GdScS3 (space group Pnma); PBEsol; average volume per atom: 20.7 Å³/atom [lab value: volume = 21.24 Å³/atom (diffraction)]
Ca4LaO(BO3)3 (space group Cm); HSE06; calculated E_gap: 6.01 eV
Pd(IO3)2 (space group Pbca); HSE06+D3; E_form: -0.23 eV atom⁻¹
orthorhombic YFeO3 (space group Pnma); HSE06; calculated Eg^dir: 3.65 eV [lab value: band gap = 2.6 eV (n-type)]
Ca2N (space group R-3m); rev-vdW-DF2; average volume per atom: 23.3 Å³/atom [lab value: volume = 24.02 Å³/atom (298 K, diffraction)]
Ta5Ge3 (space group I4/mcm); PBE0; average volume per atom: 16.4 Å³/atom
zinc-blende ZnSe (space group F-43m); optB88-vdW; average volume per atom: 23.4 Å³/atom [lab value: volume = 22.76 Å³/atom (diffraction)]
TiOCl (space group Pmmn); r²SCAN+rVV10; E_form: -2.68 eV atom⁻¹ [lab value: formation enthalpy = -184.2 kcal/mol (298 K)]
NaOsO3 (space group Pnma); SCAN; stiffness matrix element C33: 276 GPa; stiffness matrix element C44: 74.1 GPa; stiffness matrix element C66: 81.6 GPa
B4C (space group Cm); SCAN; cell length a: 8.732 angstrom; lattice parameter b: 5.583 angstrom; unit-cell edge length c: 5.034 angstrom; ∠(a, c): 118.80 deg
zinc-blende ZnS (space group F-43m); LAK; stiffness matrix element C33: 105 GPa; stiffness matrix element C44: 47.2 GPa; stiffness matrix element C66: 47.2 GPa [lab value: C44 = 45 GPa (zincblende, 298 K)]
BaEu2ZnO5 (space group Pnma); RPBE; net spin moment: 1.33 μ_B/atom
phenacite (Be2SiO4); r²SCAN+D3; ε(0): 5.9 [lab value: static permittivity = 6.22]
grossular (Ca3Al2Si3O12); r²SCAN; ε∞: 3.05
YAu2 (space group I4/mmm); PET-MAD (a learned potential that was trained on r²SCAN), at its own relaxed structure and not DFT's; E_form: -0.91 eV atom⁻¹ [lab value: formation enthalpy = -253.8 kJ/mol (high-temperature direct synthesis calorimetry)]
B2 CsCl; r²SCAN; aggregate shear modulus: 10.9 GPa; orientation-averaged Young's modulus: 27.3 GPa; polycrystalline Poisson's ratio ν: 0.253; stiffness matrix element C44: 9.2 GPa; stiffness matrix element C66: 9.2 GPa [lab value: shear modulus = 10.14 GPa (CsCl type, 286 K, Hill average from single-crystal constants, ultrasonic pulse), Young's modulus = 25 GPa (cubic, polycrystal, 293 K), Poisson's ratio = 0.264 (isotropic value compiled from measured elastic data), C44 = 8.063 GPa (300 K)]
orthorhombic Al2W3O12; HSE06; aggregate shear modulus: 43.8 GPa; orientation-averaged Young's modulus: 108 GPa; polycrystalline Poisson's ratio ν: 0.236; stiffness matrix element C11: 100 GPa; stiffness matrix element C12: 27.1 GPa; stiffness matrix element C13: 29.7 GPa
w-AlN; r²SCAN (remark: the highest of several in any direction); ωLO(Γ): 924 cm-1 [lab value: zone-centre LO phonon = 912 cm⁻¹ (hexagonal, single crystal, E1, infrared spectroscopy)]
altaite (PbTe); r²SCAN+rVV10; ε(0): 275.0 [lab value: static permittivity = 414 (298 K)]
rock-salt EuS; vdW-DF3-opt2; E_form: -2.31 eV atom⁻¹ [lab value: formation enthalpy = -443.5 kJ/mol (rock-salt, 298 K)]
CoS2 (space group Pa-3); PBE0; calculated Eg^dir: 1.56 eV
AsSeI (space group P2_1/c), structure from r2SCAN with the rVV10 vdW correction; QSGW with the vertex; calculated E_gap: 2.33 eV
seligmannite PbCuAsS3, structure relaxed at the r²SCAN level; DD-RSH-CAM with spin-orbit coupling; calculated E_gap: 1.48 eV [lab value: band gap = 1.31 eV (orthorhombic)]
NbFeSb (space group F-43m); r²SCAN+rVV10; Nb spin moment: 0.00 μB; Fe spin moment: 0.00 μB